DFT results

EuMo6S8 in R-3 / r2SCAN / largest atom-resolved magnetic moment 6.64 μ_B / magnetisation μ_0M 0.25 T / absolute spin polarisation at the Fermi level 33 % / FM stabilisation energy against the most favourable competing order 2 meV per magnetic atom
LiBa2NCl2 in R3m / r2SCAN / total magnetic moment per atom 0.0 μ_B/atom
thallium barium chloride (Tl2BaCl4) in I-42d, #122 / r2SCAN+rVV10 / theoretical minimum direct band gap 4.48 eV
K2GeSi in C2/c, #15 / r2SCAN / formation enthalpy -0.2 eV atom⁻¹
rubidium iridium fluoride (RbIrF7) in P312, #149 / r2SCAN / ρ 4.60 g/cm3 / E_hull (compound itself excluded from the hull) 10 meV per atom / cohesive energy E_c 3.46 eV atom⁻¹ / electronic density of states at the Fermi level N(E_F) 0.25 per eV per atom
thallium lutetium silver selenide (TlLu2AgSe4) in R-3m, #166 / r2SCAN+rVV10 / mean atomic volume 25 Å^3/atom
RbCd(CO3)F in P-6c2, #188 / DD-r2SCANH with spin-orbit coupling / theoretical E_gap 7.5 eV; vs measured: band gap 5.35 eV (optical absorption edge)
Ba2AuAlSi2 in P-6m2 / r2SCAN / total magnetic moment per atom 0.0 μ_B/atom